Simulation summary

PBE+D3(BJ) gives W2S3Se (P-3m1) (remark: without LO-TO splitting) a highest phonon wavenumber at q = 0 (without LO–TO splitting) of 433 cm^-1.
LDA predicts that AlB2N3 (Cm, No. 8) (under biaxial strain of +2.4% in the (001) plane, other dimensions fixed) has a directional harmonic mean hole mass ⟨1/mh*⟩⁻¹ of 1.035 m_e, a strain energy of 25.13 meV/atom and a mean in-plane stress (negative in compression) of 18.31 GPa.
LAK gives PbGe3 (P3m1, No. 156) a DOS within ~0.4 eV of EF of 0.136 states/eV per atom.
GGA-PBE predicts that HfZrSi2O8 (I-4m2) (remark: doubtful) has an electron effective mass of 2.15 m_e.
HSEsol predicts that GeBi2Sb2Se7 (P3m1, No. 156) (remark: doubtful: the step to a band edge, which was taken from another method's bands, may not hold here) has a theoretical direct gap Eg,dir of 0.382 eV.
GGA-PBEsol predicts that CdSc2O4 (I-4) (at 4 GPa) has an electron effective mass of 0.58 m_e.
rev-vdW-DF2 predicts that rhombohedral WS2 has a K0 of 59 GPa. In the lab, WS2 (P63/mmc) shows a bulk modulus of 61 GPa.
PBE0@PBE predicts that Ga6P3As2Sb (Cm) (+1% biaxial strain in the (010) plane) has a theoretical energy gap of 1.5 eV.
MACE-MPA-0 (machine-learned potential) predicts that a free-standing 2D crystal of ordered GaSe0.5S0.5 has an average two-dimensional elastic modulus E2D of 66.48 N/m.
PET-MAD-S 1.6 (machine-learned potential) predicts that Ga4ISe2S (Cm) has an E_form of -0.4 eV/atom.
LDA gives a free-standing 2D crystal of ordered InSbSe1.5Te1.5 (constrained to the Bi2Sb2Se3Te3 lattice) (remark: doubtful) a WF of 5.6 eV.
revTPSS gives Na2FeO3 (Cmc2_1, No. 36) (under biaxial strain of +1% in the (001) plane, other dimensions fixed) a theoretical direct gap Eg,dir of 0.548 eV.
SevenNet-l3i5 (machine-learned potential) predicts that ordered Sn0.25Si0.75O2 (Immm, No. 71) (-3% biaxial strain parallel to (001)) has a strain energy of 40.33 meV/atom and a mean in-plane stress (negative in compression) of -24.97 GPa.
GGA-PBE gives GaAlNP (P3m1, No. 156) an atomic volume of 16 Å^3/atom.
GGA-PBEsol gives Sc2ZrAs2S2 (Pmmm) (+1.5% biaxial strain in the (010) plane) an atomic volume of 21 Å^3/atom.
GGA-PBE predicts that RbBiZr2O6 (P4/mmm, No. 123) has an E_form of -2.5 eV/atom.
LDA predicts that PdNi3 (Pmmm, No. 47) has a net magnetization of 0.5 Bohr magnetons per atom. Experimentally, Ni0.75Pd0.25 (alloy, Fm-3m) has a saturation moment per atom of 0.59 μB.
GGA-PBE gives ordered Si0.375Ge0.625 (P-43m, No. 215) (+1% biaxial strain parallel to (001)) (remark: without LO-TO splitting) a highest phonon wavenumber at q = 0 (without LO–TO splitting) of 388 cm^-1.
GGA-PBE predicts that MnFeNi6 (P4/mmm, No. 123) (uniaxial strain ε = -0.8% along [001]) has a net magnetization of 1.3 Bohr magnetons per atom.
PBE0 predicts that SnTiN2Cl2 (Pmm2) has a theoretical direct gap Eg,dir of 3.088 eV.
BLYP predicts that WC-type NbN has an atomic volume of 12 Å^3/atom. Measurements on it find a volume of 10.44 Å³/atom (diffraction).
r²SCAN predicts that a free-standing 2D crystal of MoTe2 (uniaxially strained in-plane by +1.5%, normal to a shortest lattice vector) has an IP of 5.1 eV.
GGA-PBEsol gives ordered Cd0.5Zn0.5S (P-4m2, No. 115) (external pressure of 4.5 GPa) a theoretical direct gap Eg,dir of 1.534 eV.
r2SCAN+rVV10 gives Pt3Cd3Ga2 (Pmm2) (+1.6% uniaxial strain along [001], other dimensions held) a DOS within ~0.2 eV of EF of 0.313 states/eV per atom.
optB88-vdW predicts that LaPdInO4 (I4mm, No. 107) (remark: doubtful) has a DOS within ~0.2 eV of EF of 0.105 states/eV per atom.
PET-OMat-S (machine-learned potential) gives C40 VSi2 (P6422) (-3% uniaxial strain along [11-20]) a strain energy of 12.30 meV/atom and a uniaxial normal stress (compression negative) of -10.68 GPa.
rev-vdW-DF2 predicts that ordered Sb2Se0.5Te2.5 (P1, No. 1) (+2% biaxial strain parallel to (100)) has a theoretical energy gap of 0.2 eV.
PET-OMat-S (machine-learned potential) gives SrCaHfAlO6 (F-43m, No. 216) an atomic volume of 12 Å^3/atom.
GGA-PBEsol gives rock-salt VN (Fm-3m, No. 225) a DOS within ~0.2 eV of EF of 0.824 states/eV per atom, a G_Hill of 172.8 GPa, a Young's modulus E in the Hill approximation of 444.1 GPa, an elastic stiffness constant C11 of 693.1 GPa, an elastic stiffness constant C12 of 170.5 GPa and an elastic stiffness constant C44 of 130.2 GPa. In experiments on it, the shear modulus is 159 GPa (isotropic average) and the Young's modulus is 357 GPa (NaCl type). In experiments on VN (Fm-3m), the C11 is 533 GPa (film, line-focus acoustic microscopy). In experiments on VN (cubic, Fm-3m), the C12 is 142 GPa (epitaxial single-crystal film on MgO(001), 2.6 um thick, SAW velocity directional variation) and the C44 is 132 GPa (epitaxial single-crystal film on MgO(001), 2.6 um thick, SAW velocity directional variation).
GGA-PBEsol predicts that HfO2 (P3_121, No. 152) ([11-20]–[1-100] shear strain: +4.5%) (remark: doubtful) has a directional harmonic mean hole mass ⟨1/mh*⟩⁻¹ of 1.980 m_e.
GFN1-xTB (tight binding) predicts that PbGe9 (Imm2, No. 44) has an elastic Debye temperature θD of 257.8 K.
SCAN predicts that V2N (P4_2/mnm, No. 136) has an atomic volume of 11 Å^3/atom.